Simulation summary

| Crystal | Symmetry | Case | Functional | Remark | Result | observed |
|---|---|---|---|---|---|---|
| ordered In0.8Ga0.2P0.8Sb0.2 | Imm2 | pressure: 3 GPa | evGW0@r2SCAN | - | calculated minimum direct band gap 1.087 eV | - |
| ordered GaP0.4Sb0.6 | I-4m2 | - | HSEsol | - | calculated minimum direct band gap 0.805 eV; orientationally averaged effective hole mass (harmonic average) 0.135 mₑ | GaP0.4Sb0.6 (alloy, zinc blende, F-43m): band gap 1.04 eV (film, 300 K, spectroscopic ellipsometry) |
| Mg2BrI3 | Pm | -1.5% uniaxial strain along [010] | HLE17 | - | calculated minimum direct band gap 4.528 eV | - |
| GaZn2CsSe4 | I222 | - | HSE06 | - | calculated minimum direct band gap 2.720 eV; orientationally averaged effective hole mass (harmonic average) 1.123 mₑ | - |
| AuAg2Na3F6 | C2/m | +0.8% equibiaxial strain in (001) | r2SCANh | - | calculated minimum direct band gap 3.239 eV | - |
| AgLi2PS4 | I-42m | - | DD-RSH-CAM | - | calculated minimum direct band gap 4.463 eV | - |
| InSCl | P21/m | - | HSE06+D3 | - | calculated minimum direct band gap 3.402 eV | - |
| SnHgCd2S4 | Pmm2 | constrained to the Cd2HgZnS4 lattice | HSE06 | - | calculated minimum direct band gap 1.813 eV | - |
| α-LiIO3 | - | - | RS-DDH | - | calculated minimum direct band gap 6.162 eV | - |
| BeCdO2 | I-42d | at 6 GPa | LDA | - | calculated minimum direct band gap 1.524 eV | - |
| Mg3HgTe4 | P-43m | at 8 GPa | HSE06 | - | calculated minimum direct band gap 2.228 eV | - |
| AlN | F-43m | -3% uniaxial strain along [110] | evGW0@r2SCAN | - | calculated minimum direct band gap 6.375 eV | AlN (F-43m): smallest direct gap 5.93 eV (film, spectroscopic ellipsometry) |
| BiSeCl | P63mc | - | vdW-DF-cx | - | calculated minimum direct band gap 1.253 eV | - |
| YNaF4 | P4/mmm | - | HSE06 | - | calculated minimum direct band gap 9.419 eV | - |
| Mg4SSe3 | Cm | - | GW (G₀W₀@HSE06) | - | calculated minimum direct band gap 4.740 eV | - |
| PbNa2I4 | Cmmm | - | HSE06 | - | calculated minimum direct band gap 3.787 eV | - |
| ordered In0.5Al0.5As0.75Sb0.25 | R3m | +2% axial strain in the [1-100] direction | HISS | - | calculated minimum direct band gap 0.558 eV; strain energy 3.183 meV/atom; σ (uniaxial, tension positive) 1.942 GPa | - |
| ordered ZrS1.5Se0.5 | P-3m1 | - | optB88-vdW | - | calculated minimum direct band gap 0.807 eV | - |
| Mg3GeTe4 | I-42m | - | TM | - | calculated minimum direct band gap 1.626 eV | - |
| BeMg3N2O | P4/mmm | - | TASK | - | calculated minimum direct band gap 2.749 eV | - |
| ordered Cs0.5Rb0.5HS | Pm | - | r2SCAN+SOC | - | calculated minimum direct band gap 3.579 eV | - |
| ZnGeSe3 | R-3 | - | HSE06 | - | calculated minimum direct band gap 0.814 eV | - |
| PdAg2F6 | P-31m | - | WC | - | calculated minimum direct band gap 1.138 eV | - |
| Cu2GeS2Se | Imm2 | +1% biaxial strain in (001), no Poisson relaxation | HSE06 | doubtful | calculated minimum direct band gap 0.687 eV | - |
| B2NP | Pmn21 | +1.8% [100]/[010] shear strain | PBEsol | doubtful: the gap is so narrow that the bands may be crossed or inverted | calculated minimum direct band gap 0.641 eV | - |
| GaAlAs2 | P3m1 | +1.5% biaxial strain in the (0001) plane | PBEsol | - | calculated minimum direct band gap 0.523 eV | - |
| SnPbNa2Cl6 | R3 | -2% axial strain in the [0001] direction | r2SCAN | - | calculated minimum direct band gap 3.917 eV | - |
| rock-salt CdS | Fm-3m | +1% uniaxial strain along [111] | MS-B86bl | - | calculated minimum direct band gap 1.949 eV | unstrained CdS (P63mc): band gap 2.42 eV (bulk) |
| Cd2AgAlTe4 | I-42m | on the lattice of Mg2AgAlTe4 | LDA | - | calculated minimum direct band gap 0.878 eV | - |
| rock-salt NaBr | Fm-3m | +1% axial strain in the [110] direction | LDA+SOC | - | calculated minimum direct band gap 3.636 eV | unstrained NaBr (Fm-3m): band gap 7.1 eV |
| hexagonal perovskite NiBaO3 | - | -1.5% equibiaxial strain in (10-10) | HSE12s | - | calculated minimum direct band gap 3.491 eV | - |
| ZnCd3Mg2Te6 | C222 | - | HSE06 | - | calculated minimum direct band gap 2.133 eV | - |